Simulation summary

According to DFT-HSE06, Ba2Pd3As3 [No. 71] has a calculated band-gap energy of 0.00 eV. According to DFT (LDA), HgSnS [No. 63] (at 0.5 gigapascals) has a calculated band-gap energy of 0.00 eV. At the DFT-PBEsol level, RuCo2NiAl2 [No. 156] (at 7.5 gigapascals) shows a calculated band-gap energy of 0.00 eV. According to r2SCAN+rVV10, CI2Se4 [No. 33] (remark: doubtful: it relaxed to a cell whose proportions differ from the given one's by over 8%) has a calculated band-gap energy of 1.60 eV. At the DFT-r2SCAN level, InSnTe2 [No. 123] shows a calculated band-gap energy of 0.00 eV. At the HISS level, Y5Ti3N8 [No. 166] (+1.6% axial strain along [1-100] at fixed cross-section) shows a calculated band-gap energy of 0.00 eV. According to optB88-vdW, C2H6Hg2O6S2 [No. 15] (at 6 gigapascals) has a calculated band-gap energy of 2.98 eV. At the DFT (LDA) level, HfTi2N3 [C2/m] (-0.5% biaxial strain in the (010) plane) shows a calculated band-gap energy of 0.00 eV. At the DFT-r2SCAN level, MgHg2ZnTe4 [No. 160] shows a calculated band-gap energy of 0.00 eV. At the HSE06+D3 level, BrI [No. 63] (biaxially strained by -1% in the (001) plane) shows a calculated band-gap energy of 2.23 eV. At the DFT-HSE06 level, CsBiCl6 [R-3m] (on the lattice of CsSbCl6) shows a calculated band-gap energy of 1.82 eV. At the DFT-HSE06 level, La2Pd4Al3Si [No. 115] (biaxially strained by +0.8% in the (100) plane) shows a calculated band-gap energy of 0.00 eV. At the rVV10 level, Zr2VS2Se4 [No. 156] shows a calculated band-gap energy of 0.00 eV. According to HSE06+D3, NbOI2 (niobium oxide diiodide) [No. 12] (with the lattice vectors of NbOBr2) has a calculated band-gap energy of 1.48 eV. In the lab, NbOI2 (C2) shows an optical gap of 1.74 eV (nanostructure, 100 nm, optical absorption). According to PBEsol+D3(BJ), C16H12O2Se9 [No. 2] has a calculated band-gap energy of 1.12 eV. At the DFT-HSE06 level, BaZnSb2 [No. 129] (biaxially strained by +0.8% in the (001) plane) shows a calculated band-gap energy of 0.00 eV. According to DFT (LDA), Hg3Zn3Se5Te [No. 156] has a calculated band-gap energy of 0.00 eV. According to rVV10, InBi4Se7 [No. 164] has a calculated band-gap energy of 0.00 eV. At the evGW0@PBEsol level, AuGaSnSe4 [I-4] shows a calculated band-gap energy of 1.21 eV. According to M11, HfTiSnS6 [No. 146] has a calculated band-gap energy of 6.44 eV. According to DFT (LDA), NaSbTe2 [No. 15] has a calculated band-gap energy of 0.00 eV. When NaSbTe2 (alloy, Fm-3m) is measured, the band gap is 0.47 eV. At the DFT (LDA) level, SnSi4 [No. 141] shows a calculated band-gap energy of 0.16 eV. According to DFT-HSE06, Ti2SiMoC4 [P3m1] (-1% biaxial strain in the (0001) plane) has a calculated band-gap energy of 0.00 eV. According to DFT-HSE06, SnSiC2 [No. 160] has a calculated band-gap energy of 0.00 eV.